Calculated properties

- InS (space group P6̄m2), using the InSe cell parameters: PBE+D3(BJ) (remark: without LO-TO splitting) highest zone-center phonon frequency 260 cm⁻¹ [experiment: unstrained InS (Pnnm): highest zone-centre phonon = 317.6 cm⁻¹ (single crystal, 300 K, Raman scattering)]
- NiSi2 (space group Fm-3m): PBE (remark: without LO-TO splitting) highest zone-center phonon frequency 314 cm⁻¹
- VRuSi (space group F4̄3m): PBE (remark: without LO-TO splitting) highest zone-center phonon frequency 276 cm⁻¹
- Co₃N₄ (space group Fd3̄m): LDA (remark: without LO-TO splitting) highest zone-center phonon frequency 800 cm⁻¹